Computed values

According to PBE, cubic ordered AgBr0.75Cl0.25 (space group Pm-3m) has a density of 6.048 g cm⁻³, a mean NN distance of 2.895 angstrom, a unit cell dimension a of 5.789 angstrom and an average Ag-site bond length (6 nearest neighbors) of 2.895 angstrom.

According to LDA, tetragonal PbSn4S5 (space group I4/mmm) (remark: doubtful: it includes the strain energy of another functional's geometry) has a ΔEf of -0.54 eV atom⁻¹.

At the bond-order (force field) level, trigonal ordered Cd0.5Zn0.5Te (space group P3m1) (+0.8% biaxial strain in the (0001) plane) shows an E(ε) − E(0) of 1.208 meV/atom and an average in-plane normal stress (+ tensile, − compressive) of 0.734 GPa.

At the PBE level, MoRu3 (space group P63/mmc) (+3% biaxial strain in the (0001) plane, other dimensions held) shows an electronic DOS in a window of about ±0.2 eV centered on the Fermi energy of 1.060 states/eV per atom, an E(ε) − E(0) of 50.95 meV/atom and an average in-plane normal stress (+ tensile, − compressive) of 17.38 GPa.

According to LDA, TaNbP2 (space group C2) (-0.5% biaxial strain in the (010) plane) has a theoretical energy band gap of 0.00 eV.

Experiment gives unstrained TiBr4 (Pa-3) a volume of 35.67 Å³/atom (diffraction). According to PET-MAD-S 1.6+D3(BJ) (machine-learned potential), monoclinic titanium tetrabromide (space group C2/c) (+1.2% biaxial strain in the (001) plane) has a mean atomic volume of 30.1 Å3/atom.

At the PBE level, Cd4SnS3Te2 (space group I4mm) (on the lattice of Pb4SnS3Te2) shows an electronic DOS in a window of about ±0.2 eV centered on the Fermi energy of 0.274 states/eV per atom.

Experiment gives unstrained ZnSe (F-43m) a band gap of 2.67 eV (300 K, direct). At the HSE06 level, zinc-blende ZnSe (on the lattice of MnSe) shows a theoretical energy band gap of 2.08 eV.

According to r2SCAN, trigonal RuMo2Si6 (space group P-3m1) (at 3 GPa) has a (V − V0)/V0 of -1.664 %.

According to PBE+D3(BJ), α-Al2O3 (space group R-3c) (remark: doubtful: it includes the strain energy of another functional's geometry) has an energy relative to the C2/m phase of -34.85 meV/atom.

According to GFN1-xTB (tight binding), monoclinic ordered Ga0.875Al0.125N (space group Cm) (-1.5% uniaxial strain along [010]) has an E(ε) − E(0) of 1.325 meV/atom and a uniaxial stress σ (positive in tension) of -2.195 GPa.

At the LDA level, trigonal MnMo2CoGe2 (space group P3m1) shows a net magnetic moment μ of 0.47 μB/atom.